Simulation summary

monoclinic tetrathiafulvalene (C6H4S4), biaxial ε∥ = +1%, (001) plane; r2SCAN+D3(BJ); atomic volume 13.7 Å^3/atom [observed: unstrained C6H4S4 (P21/c): volume = 13.85 Å³/atom (98 K, diffraction)]